Computed values

rhombohedral KAcTe2 (space group R-3m, rhombohedral) / r²SCAN / static dielectric constant: 11.1
tetragonal Ti4Pt4In2BiSb (space group I-4, tetragonal) / GGA-PBEsol (remark: doubtful) / static dielectric constant: 27.6
wurtz-stannite Cu2ZnSiS4, biaxially strained by -0.75% in the (001) plane / r²SCAN / static dielectric constant: 8.7
rhombohedral CaSc2ZrO6 (space group R3, rhombohedral), pressure: 7.5 GPa / r²SCAN+D3(BJ) / static dielectric constant: 15.4
orthorhombic FrAuS (space group Cmcm, orthorhombic) / r²SCAN+D3(BJ) / static dielectric constant: 7.8
monoclinic Mg2V2O7 (space group C2/m, monoclinic), biaxially strained by -1.5% in the (100) plane / r²SCAN / static dielectric constant: 41.9; vs observed: unstrained Mg2V2O7 (P-1): static permittivity 10.5 (polycrystal, microwave dielectric measurement)
trigonal Zn5CdTe6 (space group P31m, trigonal) / r²SCAN / static dielectric constant: 10.3
rhombohedral ordered ZnGa1.5Al0.5O4 (space group R-3m, rhombohedral), biaxially strained by -3% in the (0001) plane / GGA-PBEsol / static dielectric constant: 9.9
monoclinic Na2CuGaF6 (space group C2/m, monoclinic), keeping the Ag2CuGaF6 lattice / r²SCAN / static dielectric constant: 6.2
tetragonal CaAgPO4 (space group I-4, tetragonal) / r²SCAN+D3(BJ) / static dielectric constant: 6.7
tetragonal LiAlO2 (space group I-42d, tetragonal) / r²SCAN / static dielectric constant: 5.8
orthorhombic Ta2O5 (space group Pmmn, orthorhombic) / r²SCAN+D3(BJ) / static dielectric constant: 41.4; vs observed: Ta2O5 (phase not stated): static permittivity 26
HgMg3S3Se (space group R3m) / r²SCAN / static dielectric constant: 9.0
orthorhombic Ba2SnS4 (space group Ama2, orthorhombic) / r²SCAN / static dielectric constant: 10.8
tetragonal CsMgAgTe2 (space group I-4m2, tetragonal) / GGA-PBEsol / static dielectric constant: 10.6
α-V2O5, [010]–[100] shear strain: +1.5% / GGA-PBEsol / static dielectric constant: 17.3; vs observed: unstrained V2O5 (Pmmn): static permittivity 13.84